Crystal & Space group & Case & Functional & Remark & Result & expt. \\
\hline
B$_{4}$PAs$_{2}$Sb & Pmm2 & - & GFN1-xTB (tight binding) & - & Voigt–Reuss–Hill shear modulus 116.9 GPa; Young's modulus E in the Hill approximation 278.2 GPa; Poisson's ratio ν$_{H}$ in the Hill approximation 0.190; H$_{V}$ (empirical estimate) 17.65 GPa; longitudinal sound speed in the polycrystalline material 7.582 km/s; transverse acoustic velocity v$_{T}$ in polycrystalline form 4.690 km/s & - \\
W3Ru & Pm-3n & - & r2SCAN & - & volume 15.4 A^3/atom & - \\
Be$_{2}$Si$_{2}$P$_{3}$As & C2 & - & HSE06 & - & volume 17.1 A^3/atom & - \\
BiLi$_{3}$S$_{4}$ & I-42m & - & PBEsol & - & elastic constant C$_{33}$ 37.71 GPa; elastic constant C$_{44}$ 17.20 GPa; Poisson's ratio ν$_{H}$ in the Hill approximation 0.340; longitudinal sound speed in the polycrystalline material 3.616 km/s; transverse acoustic velocity v$_{T}$ in polycrystalline form 1.783 km/s; Debye characteristic temperature from elastic data 212.9 K & - \\
Mo$_{2}$CaO$_{5}$ & P2$_{1}$/m & - & r2SCAN & - & computed E$_{gap}$ 0.00 eV & - \\
RhTi$_{2}$ & I4/mmm & -2.4% (001) biaxial strain & SG4 & doubtful: the average over energy may be far from the value at the Fermi level itself, and can even change the other way & N(E) within ~0.2 eV of E$_{F}$ 0.436 states/eV per atom & - \\
rhombohedral tungsten disulfide & - & strained +3% in shear between [1-100] and [11-20] & GFN1-xTB (tight binding) & without LO-TO splitting & highest Γ-point phonon frequency 445 cm^-1 & WS2 (P63/mmc): highest zone-centre phonon 438 cm⁻¹ (at 300 K, by infrared reflectance, on a pressed pellet) \\
TaScMg & I4mm & - & PBEsol & - & Debye characteristic temperature from elastic data 270.0 K & - \\
Zn$_{4}$MgO$_{5}$ & I-4m2 & - & HSE06 & - & Debye characteristic temperature from elastic data 443.8 K & - \\
Sn$_{3}$HfS$_{3}$Se$_{5}$ & P3m1 & - & HSE06+D3(BJ) & - & elastic constant C$_{13}$ 15.38 GPa; elastic constant C$_{33}$ 43.41 GPa; elastic constant C$_{44}$ 13.46 GPa; Poisson's ratio ν$_{H}$ in the Hill approximation 0.238 & - \\
Pb$_{4}$SSe$_{2}$Te & R3m & +1.5% (11-20) biaxial strain & r2SCANh & - & computed E$_{gap}$ 1.14 eV & - \\
HgCu$_{2}$SiSe$_{4}$ & I-42m & - & HISS & - & volume 22.5 A^3/atom & - \\
Bi3SbS4Br4 & P1 & - & TASK & - & computed E$_{gap}$ 2.43 eV & - \\
GaInCaTe$_{4}$ & I-4 & - & TASK & - & m$_{e}$* 0.30 m_e & - \\
Rh2O3(II)-type indium(III) oxide & - & +3% (001) biaxial strain & HSE06 & - & computed smallest direct gap 2.228 eV & unstrained In2O3 (cubic, Ia-3): band gap 2.8 eV \\
BaSrNb2O6 & Fm-3m & at 10 GPa & HSE06 & - & volume 12.7 A^3/atom & - \\